DFT results

Fe2B2O5 in P-1 | PBE0 | spin magnetic moment of Fe: 3.43 μ_B
trigonal EuMg2Sb2 in P-3m1, #164 | r2SCAN+D3 | spin magnetic moment of Eu: 6.92 μ_B
alpha-BiB3O6 in C2, #5 | DFT-PBE (remark: it relaxed far from the starting structure; of the electrons alone, at long wavelengths) | refraction index: 1.83 | birefringence δ: 0.189; vs measured: refractive index = 1.917 (single crystal, at 1064 nm, greatest principal value, 298 K)
hcp Mg in P6_3/mmc, #194 | PBE+D3 | elastic stiffness coefficient c33: 74.9 GPa | elastic stiffness coefficient c44: 21.2 GPa | elastic stiffness coefficient c66: 19.3 GPa; vs measured: C33 = 62 GPa (hexagonal, single crystal), C44 = 16.4 GPa (hcp, single crystal, 300 K), C66 = 16.8 GPa ((C11-C12)/2 from experimental constants quoted from the AIP Handbook)
delafossite LaCuO2 | r2SCAN+D4 | lattice parameter a: 3.841 Å | c-axis length: 16.867 Å; vs measured: a = 3.833, c = 17.092 Å (delafossite)
orthorhombic BiMn2O5 in Pbam, #55 | revPBE+D3 (remark: D3 may have made this false) | lattice parameter a: 7.506 Å | lattice parameter b: 8.605 Å | c-axis length: 5.748 Å; vs measured: a = 7.53, b = 8.528, c = 5.754 Å (orthorhombic Pbam, phase P1 (magnetic ground state), 10 K, synchrotron powder XRD, on the paper's own axes)
orthorhombic CsCuZrS3 in Cmcm, #63 | BEEF-vdW | calculated Eg (direct): 0.77 eV; vs measured: band gap = 1.42 eV (diffuse reflectance)
Cu2MgSiS4 in Pmn21 | OFR2 | lattice parameter a: 7.509 Å | lattice parameter b: 6.369 Å | c-axis length: 6.146 Å; vs measured: a = 7.563, b = 6.448, c = 6.179 Å (single crystal, single-crystal X-ray diffraction, on the paper's own axes)
monoclinic TlGaSe2 in C2/c, #15 | optB86b-vdW (remark: it relaxed far from the starting structure) | lattice parameter a: 10.811 Å | lattice parameter b: 10.823 Å | c-axis length: 15.722 Å | lattice parameter β: 102.64 deg; vs measured: a = 10.772, b = 10.771, c = 15.636 Å (monoclinic layered, literature crystal structure, on the paper's own axes)
B2 NiGa in Pm-3m, #221 | r2SCAN-L | lattice parameter a: 2.898 Å; vs measured: a = 2.879 Å (β, CsCl type)
orthorhombic Ba2In2Se5 in Pbca, #61 | r2SCAN0 | heat of formation: -1.63 eV/atom
L12 HfRh3 | vdW-DF2 | lattice parameter a: 4.046 Å; vs measured: a = 3.911 Å (Cu3Au type)